Calculated properties

* ordered W0.75Mo0.25O3 (space group P4, tetragonal), +1.5% biaxial strain in the (001) plane: DFT (PBE) (remark: without LO-TO splitting) highest zone-center phonon frequency 1021 cm-1
* ordered Mg0.375Cd0.125Zn0.5O (space group Pm, monoclinic), +2.4% biaxial strain in the (001) plane: DFT (PBE) theoretical band gap 1.3 eV
* HfTaC2 (space group Cm, monoclinic): PET-OMAD-S (machine-learned potential) volume 12 Å³/atom
* ordered ZnSe0.5Te0.5 (space group P3m1, trigonal): DFT (PBEsol) volume 25 Å³/atom
* La3TiAl2O9 (space group P4/mmm, tetragonal): DFT (PBE) formation energy -3.2 eV/atom
* SnSSe (space group Cm, monoclinic): HSE06@PBE theoretical smallest direct gap 1.412 eV
* high quartz (SiO2): HSE06@PBE theoretical smallest direct gap 7.639 eV; vs measured: SiO2 (P42/mnm): optical gap 8.75 eV (single crystal, 290 K, optical absorption threshold)
* TaNO (space group C2/m), +1.5% uniaxial strain along [010]: PET-OMAD-S+D3(BJ) (machine-learned potential) volume 13 Å³/atom; vs measured: unstrained TaNO (C2/m): volume 13.51 Å³/atom (diffraction)
* HgGa2Te4 (space group I-4): DFT (PBE) volume 34 Å³/atom
* Ba2TiSnO6 (space group Fm-3m): DFT-LDA lattice constant a 8.049 Å, density 6.842 g/cm³, mean distance to the nearest neighbour 2.148 Å
* ZnSiO3 (space group C2/m, monoclinic), +3% uniaxial strain along [010]: DFT (PBE) lattice constant a 12.14 Å, lattice constant b 2.941 Å, lattice constant c 5.836 Å, density 4.690 g/cm³, mean distance to the nearest neighbour 1.774 Å, shortest distance from Zn to its first shell of neighbours 1.929 Å; vs measured: unstrained ZnSiO3 (amorphous): density 3.86 g/cm³ (glass)
* La4O4SSe (space group P2/m), +3.6% biaxial strain in the (001) plane, other dimensions held: DFT (PBEsol) hole mass (harmonic mean over directions) 1.081 m_e, energy relative to the unstrained cell 33.68 meV/atom, mean in-plane stress, positive in tension 7.187 GPa
* Al2B2N3P (space group P3m1, trigonal): DFT-LDA density of states within about 0.2 eV of the Fermi level 0.072 states/eV per atom
* ordered AlAs0.5Sb0.5 (space group P-4m2, tetragonal): SCAN formation energy -0.4 eV/atom
* B3 TiC: DFT (PBEsol) (remark: without LO-TO splitting) highest zone-center phonon frequency 563 cm-1
* ZnSnN2 (space group P-6m2, hexagonal), +2% uniaxial strain along [1-100]: DFT (PBEsol) (remark: doubtful) density of states within about 0.2 eV of the Fermi level 0.110 states/eV per atom
* tetragonal PbTiO3 (space group P4mm, tetragonal): DFT (PBEsol) (remark: without LO-TO splitting) highest zone-center phonon frequency 653 cm-1; vs measured: highest zone-centre phonon 626.8 cm⁻¹ (tetragonal perovskite, ceramic, 300 K, unpolarised Raman)
* ordered PbS0.5Se0.5 (space group Pmmn, orthorhombic), at 1.5 GPa: DFT-LDA volume 25 Å³/atom
* Ge2InSbTe5 (space group P-3m1, trigonal), P-3m1 order with 33% unlike pairs: SevenNet-0 (machine-learned potential) (remark: doubtful: it includes the strain energy of another functional's geometry) energy relative to the P3m1 order -0.282 meV/atom
* GaAlO3 (space group R3c), at 2.5 GPa: DFT (PBEsol) mean electron effective mass 0.34 m_e
* defect chalcopyrite ZnGa2S4 (space group I-4), -0.5% uniaxial strain along [100]: DFT (PBEsol) volume 20 Å³/atom
* Cd2Zn4S3Te3 (space group Cm, monoclinic), +1% biaxial strain in the (001) plane: Stillinger-Weber (force field) volume 26 Å³/atom
* MnRu3Pt2Pd2 (space group Pmmm): AM05 (remark: not the ground state; doubtful: it includes the strain energy of another functional's geometry) formation energy 0.0 eV/atom
* ordered GaP0.25As0.5Sb0.25 (space group P3m1, trigonal): PET-MAD-S 1.6 (machine-learned potential) volume 24 Å³/atom